DFT results

Formula; Space group; Theory; Electron effective mass [m_e]; experiment
β-BiI; C2/m; PBE+D3(BJ); 0.15; electron mass 0.15 m_e (2.6e+18 carriers per cm³, in the basal plane, Shubnikov-de Haas cyclotron mass)